First-principles data

At the WC level, ZrHfCN (I-4m2) (remark: doubtful: it includes the strain energy of another functional's geometry) shows an E_mix (ref. ZrHfN2 and ZrHfC2, both P4/mmm) of -61.08 meV/atom. At the HSE level, sphalerite (zinc sulphide) shows a computed direct band gap of 3.483 eV. In the lab, it shows a band gap of 3.68 eV (zinc blende, direct, bulk). According to HSE, a sheet of Sc2SeTeS has a computed E_gap of 1.4 eV. At the LDA level, the (110) tetragonal Pb2SeS surface (P4/mmm) (12.2-Å-thick slab) shows an electron affinity χ of 3.7 eV. According to PBE+D3(BJ), a two-dimensional crystal of monoclinic TaMoS2Se2 (Pm) (number of layers: 2) has a computed E_gap of 0.0 eV. At the GGA-PBE level, a neutral Al-on-Ga antisite (site 2 of 4) in Ga2AlAs3 (P3m1) (36-atom cell, from the pure elements) (remark: doubtful) shows a defect formation enthalpy ΔHf of -0.3 eV. According to optB88-vdW, a two-dimensional crystal of β-gallium(II) sulfide (P63/mmc) (number of layers: 2) has a computed E_gap of 2.2 eV. In the lab, GaS (beta-GaS, hexagonal layered, P63/mmc) shows a band gap of 2.44 eV (few layers, 10.3 nm, spectroscopic imaging ellipsometry). At the r²SCAN level, the (001) cubic MoOSe surface (P213) (11.1-Å-thick slab) (remark: doubtful: the cells may differ in a second way, such as a distortion that only some of them made, so their differences needn't come from the stated change) shows an IP of 5.0 eV. According to rVV10, trigonal Ge2SbAuTe5 (P3m1) has an average DOS within approximately ±0.4 eV of the Fermi level of 0.534 states/eV per atom. According to MS2, tetragonal silicon disulfide (remark: doubtful: it includes the strain energy of another functional's geometry) has a ΔEf of -0.7 eV atom⁻¹. In the lab, SiS2 (Ibam) shows a formation enthalpy of -250.6 kJ/mol (298 K). According to GGA-PBEsol, a sheet of BiSbSe2Te has a lattice parameter along the a axis of 4.135 Å, a unit-cell edge length b of 7.172 Å and a distance between the outermost atomic planes of 7.220 Å. According to HSE06@PBE, a neutral P-on-As antisite (site 4 of 4) in triclinic Al10Sb5PAs4 (P1) (40-atom simulation cell) has a computed widest gap in the density of states around EF of 1.664 eV and a computed energy separation between the highest filled and lowest empty states of 1.664 eV.